First-principles data

compound	symmetry	system	observed	method	remark	formation enthalpy [eV atom⁻¹]
Hf2ZrSnO8	R3m	-	-	PBE	-	-2.86
InGaSe3	C2/m	-	-	PBEsol	-	-0.41
Pb2SnZrO6	P4/mmm	-	-	r2SCAN	-	-2.16
Mg2SnGeO6	R3	-	-	PBE	-	-2.10
C1 Nb1 Si1 Ta1	R3m, no. 160	-	-	PBEsol	doubtful: it includes the strain energy of another functional's geometry	-0.47
Nb1 O6 Pb2 Zr1	P4/mmm, no. 123	-	-	SevenNet-0 (machine-learned potential)	-	-2.18
Al3 As1 P1 Sb1	P3m1, no. 156	-	-	PBE	-	-0.37
C5 Ge1 Si4 Sn2	P3m1, no. 156	-	-	PET-OMat-S (machine-learned potential)	-	0.35
4H-SiC	-	starting from P63mc structure 2	formation enthalpy = -66.6 kJ/mol (4H)	WC	-	-0.26
Al1 F4 Rb1	P4/mbm, no. 127	-	-	r2SCAN	-	-3.68
ordered SrTi0.5Hf0.5O3	P4/mmm, no. 123	-	-	PBEsol	-	-3.36
Ag1 K1 N2 Pb1	P-4m2, no. 115	-	-	PBEsol	doubtful: it includes the strain energy of another functional's geometry	0.83
Ag6 As1 O8 Sb1	P23, no. 195	-	-	LDA	doubtful: it includes the strain energy of another functional's geometry	-0.67
Al2 La1 N3	P-3m1, no. 164	-	-	PBEsol	-	-0.97
RhNi2Al3	P-3m1	-	-	LAK	-	-0.74
B2 AlRu	Pm-3m, no. 221	-	formation enthalpy = -109 kJ/mol (calorimetry)	PW91	-	-0.66